formula; symmetry; case; functional; remark; result; expt.
K2PbClF6; No. 225; at 1 gigapascals; PBEsol; -; volume 20.0 Å³ per atom; -
Sr2CrReO6; Fm-3m; -1.2% biaxial strain in the (110) plane; PBEsol; doubtful; theoretical band gap 0.00 eV; Sr2CrReO6 (Fm-3m): band gap = 0.21 eV (film, optical absorption and electrical transport)
PbCdSSe; No. 160; -; PET-OMat-S (machine-learned potential); -; volume 29.8 Å³ per atom; -
HfAlB4; No. 47; -; PET-OMat-S (machine-learned potential); -; "shear modulus (Hill average) 137.5 GPa; Young's modulus (Hill average) 335.4 GPa"; -
Zr3Si3N8; No. 166; +1% [11-20] uniaxial strain; PBEsol; -; volume 10.9 Å³ per atom; -
RuCo4Si10; No. 139; -2% (001) biaxial strain; PET-OMat-S (machine-learned potential); -; volume 13.2 Å³ per atom; -
CuAu-ordered GaAs0.5P0.5; -; +3% equibiaxial strain in (001), other strain components zero; PBEsol; -; theoretical band gap 0.44 eV; unstrained GaAs0.5P0.5 (alloy, F-43m): band gap = 2.0 eV (300 K)
ordered ZnS0.5Se0.5; No. 186; -; PBEsol; -; formation energy -0.73 eV per atom; -
Fe2Pt3Ni3; No. 99; -1% [001] uniaxial strain; MACE-MPA-0 (machine-learned potential); -; volume 13.2 Å³ per atom; -
Sn2GeSi5; P-42m; -; PBEsol; -; bulk modulus 73 GPa; -
anhydrite-type NaO4Cl; -; -; PBE; -; theoretical band gap 5.69 eV; -
CuZnS2; P3m1; +3% biaxial strain in the (0001) plane; PET-MAD-S 1.6 (machine-learned potential); -; lowest optical phonon at the zone centre (negative if imaginary) 69.38 cm⁻¹; -
hexagonal lanthanum oxysulphide; No. 164; +2.4% (10-10) biaxial strain; PBEsol; -; "lowest optical phonon at the zone centre (negative if imaginary) 98.18 cm⁻¹; mean electronic relative permittivity 5.357; long-wavelength refractive index (mean over directions) 2.315"; "unstrained La2O2S (P-3m1): electronic permittivity = 4.67; unstrained La2O2S (hexagonal, P-3m1): refractive index = 2.2 (single crystal)"
ordered Ta0.5Nb0.5C; No. 187; -0.8% (0001) biaxial strain; LDA; -; strain normal to the (0001) plane 0.328 %; -
FeGa2O4; No. 74; -; PBE+U; -; largest spin moment on one atom 3.730 μB; -
Cs2K2Co2O5; P21/c; -; r2SCAN; -; net magnetic moment 0.00 μB per atom; -
ScInO3; No. 161; -; LDA; -; volume 11.9 Å³ per atom; -
ordered Sc0.5Ga0.5N; No. 156; -; LDA; doubtful: it includes the strain energy of another functional's geometry; formation energy -1.27 eV per atom; -
ScMnO3; No. 194; -; PBE; doubtful: it includes the strain energy of another functional's geometry; formation energy -2.64 eV per atom; -
ZrCrN2; No. 123; -; PBE; -; "density of states within about 0.2 eV of the Fermi level 0.369 states/eV per atom; mean Fermi velocity 5.469 10⁵ m/s; spin polarisation near the Fermi level 27.31 %; shear modulus (Hill average) 147.0 GPa; Young's modulus (Hill average) 362.6 GPa; elastic constant C11 436.0 GPa"; -
Fe4CoNi3; No. 139; -; MEAM (force field); -; volume 11.5 Å³ per atom; -
SrSnNb2O6; P4/mmm; -; MACE-MPA-0 (machine-learned potential); -; volume 13.7 Å³ per atom; -
zinc silicon nitride; No. 160; -; PBE; -; lowest optical phonon at the zone centre (negative if imaginary) 182.1 cm⁻¹; -
orthorhombic perovskite calcium titanium oxide; -; under uniaxial strain of +1% in the [001] direction, other dimensions fixed; WC; -; theoretical smallest direct gap 2.368 eV; unstrained CaTiO3 (orthorhombic perovskite, Pnma): smallest direct gap = 3.5 eV (Gamma-Gamma, approximate)